[PBE+D3(BJ)] Al2B2N3P [P3m1, no. 156]: energy of formation = -0.65 eV per atom
[MACE-MPA-0 (machine-learned potential)] SnGe [Imm2]: volume = 29.1 Å³ per atom
[PBEsol] cubic LaAlO3 [Pm-3m]: shear modulus (Hill average) = 140.3 GPa, Young's modulus (Hill average) = 343.8 GPa, elastic constant C11 = 363.3 GPa, elastic constant C12 = 131.6 GPa, elastic constant C44 = 159.4 GPa
[PBE] ordered In0.5Al0.5N [P-6m2, no. 187]: volume = 13.0 Å³ per atom
[PBE+D3(BJ)] ordered Hf0.6Zr0.4S2 [P-3m1, no. 164], +4.5% [1-100]/[11-20] shear strain: calculated band gap = 0.63 eV
[SevenNet-0 (machine-learned potential)] CuO2 [Fd-3m, no. 227]: volume = 11.7 Å³ per atom [expt.: CuO2 (Fmmm): volume 18.93 Å³/atom (diffraction)]
[LDA] AsGa2AlN4 [P-4m2], at 3 GPa: volume = 11.6 Å³ per atom
[PET-OMat-S+D3(BJ) (machine-learned potential)] MgS [F-43m]: longitudinal speed of sound in a polycrystal = 6.329 km/s, transverse speed of sound in a polycrystal = 2.956 km/s, elastic Debye temperature = 352.3 K
[PET-MAD-S 1.6 (machine-learned potential)] PbZnSe2 [R-3m, no. 166] (remark: without LO-TO splitting): top optical phonon = 171 cm⁻¹
[HSE06@PBE] BSb [P-6m2] (remark: doubtful: the step to a band edge, which was taken from another method's bands, may not hold here): calculated band gap = 0.28 eV
[PET-MAD-S 1.6 (machine-learned potential)] Ag5Ti2F13 [C2/m, no. 12]: energy of formation = -2.43 eV per atom
[PBEsol] PtIrGe2 [Pmc2_1, no. 26]: lattice constant a = 3.675 Å, lattice constant b = 6.180 Å, lattice constant c = 5.542 Å, density = 14.05 g/cm³, mean distance to the nearest neighbour = 2.468 Å, shortest distance from Ir to its first shell of neighbours = 2.466 Å